Calculated properties

Compound & Space group & Case & Functional & Remark & Result & experiment \\
\hline
CdSiP2 & I-42d & Ta substituting for Cd, 1 in 10 & DFT-PBEsol & - & net spin moment of the cell 1 μB; largest spin moment on one atom 0.388 μB & - \\
CeP$_2$ & #14 & (010)-oriented surface, 6.2 Å thin film & BEEF-vdW & doubtful & work function 3.69 eV & - \\
Ba$_5$Sr$_4$ & #139 & (100)-oriented surface, 21.5 Å thin film & r2SCAN+SOC & doubtful: it includes the strain energy of another functional's geometry & surface energy 0.35 J/m2 & - \\
VIn$_2$AlO$_6$ & #146 & neutral vacancy on the In sublattice (v$_\text{In}$) (site 2 of 2), periodic cell with 40 atoms & r2SCAN+rVV10 & - & net spin moment of the cell 5 μB; largest spin moment on one atom 1.627 μB & - \\
Mg$_3$BN$_3$ & #123 & substitutional Si on the B site (Si$_\text{B}$), site fraction 1/8 & DFT (LDA) & doubtful & net spin moment of the cell 0.012 μB; largest spin moment on one atom 0.003 μB & - \\
SrPb2F6 & Immm & (110) surface, 10.1 Å film & DFT (LDA) & - & electron affinity 2.74 eV & - \\
LiAg4Cu & Amm2 & - & AM05 & doubtful: it includes the strain energy of another functional's geometry & formation energy 0.01 eV/atom & - \\
tetragonal BaTiO$_3$ & #99 & - & r2SCAN+SOC & - & volume 13.0 Å³/atom & volume 12.85 Å³/atom (diffraction) \\
Pd$_{10}$InHgSe$_2$ & #139 & - & PET-MAD-S 1.6 (machine-learned potential) & - & shear modulus (Hill average) 38.81 GPa; Young's modulus (Hill average) 106.0 GPa; highest zone-centre vibration of the computed cell 217.2 cm⁻¹; energy of mixing from Pd5InSe and Pd5HgSe in the P4/mmm structure -3.907 meV/atom; Poisson's ratio (Hill average) 0.366; longitudinal speed of sound in a polycrystal 4.086 km/s & - \\
TaVMoC$_2$ & #160 & neutral Mo antisite on the vanadium site (Mo$_\text{V}$), 35-atom cell, chemical potentials of the pure elements & DFT-r2SCAN & - & formation energy 1.35 eV & - \\
BaMoO$_4$ & #141 & substitutional P on the O site (P$_\text{O}$), site fraction 1/32 & DFT-r2SCAN & - & net spin moment of the cell 1 μB; largest spin moment on one atom 0.417 μB & - \\
Sc$_4$BiTe$_2$Se & #10 & - & DFT-r2SCAN & - & lattice constant a 7.136 Å; lattice constant b 4.100 Å; lattice constant c 7.141 Å & - \\
HfTi$_5$C$_3$ & #12 & neutral vacancy on the C sublattice (V$_\text{C}$) (site 2 of 4), periodic cell with 36 atoms & DFT-r2SCAN & - & mean outward shift of the defect site's first shell of neighbours 0.004 Å; largest shift of a host atom 0.066 Å & - \\
Sc$_2$Zn$_3$In$_3$ & #47 & substitutional Lu on the Sc site (Lu$_\text{Sc}$), site fraction 1/8 & DFT-PBEsol & - & density of states within about 0.4 eV of the Fermi level 0.475 states/eV per atom & - \\
Co$_4$Pd & #166 & (10$\bar{1}$1)-oriented surface, 4.4 Å thin film & DFT-HSE06 & - & calculated band gap 0.00 eV & - \\
MgPbF$_6$ & #148 & substitutional Sn on the Pb site (Sn$_\text{Pb}$), site fraction 1/4 & MACE-MPA-0 (machine-learned potential) & - & substitution energy -3.06 eV & - \\
Ti$_5$Ta$_5$Si$_6$ & #38 & neutral Ti antisite on the Ta site (Ti$_\text{Ta}$) (next to 5 Si, 4 Ta and 6 Ti), periodic cell with 32 atoms & DFT-PBEsol & - & density of states within about 0.4 eV of the Fermi level 0.733 states/eV per atom & - \\
Y$_8$C$_3$NS$_4$ & #166 & - & mBEEF & - & density of states within about 0.4 eV of the Fermi level 0.146 states/eV per atom & - \\
ZrCl & - & neutral vacancy on the Zr sublattice (V$_\text{Zr}$) in a sheet, periodic cell with 36 atoms & SOGGA & doubtful & work function 4.46 eV & - \\
Ti$_3$MoGa$_2$ & #123 & (110)-oriented surface, 6.8 Å thin film & SevenNet-0 (machine-learned potential) & - & surface energy 1.65 J/m2 & - \\
A15 Ti$_3$Pt & - & substitutional Au on the Pt site (Au$_\text{Pt}$), site fraction 1/8 & r2SCAN-L & doubtful: it includes the strain energy of another functional's geometry & substitution energy 1.21 eV & - \\
K$_2$NaH$_3$Cl$_6$ & #12 & - & DFT-HSE06 & - & energy of mixing from KHCl2 and NaHCl2 in the R-3m structure 3.291 meV/atom & - \\
K2LaReN4 & I-4 & - & PET-OMat-S (machine-learned potential) & doubtful: it relaxed to a cell whose proportions differ from the given one's by over 8%; without LO-TO splitting & highest zone-center phonon 943 cm-1 & - \\
ordered Ga$_{0.5}$Al$_{0.5}$Bi & #122 & (110)-oriented surface, 6.7 Å thin film & HSE12 & - & calculated band gap 0.47 eV & - \\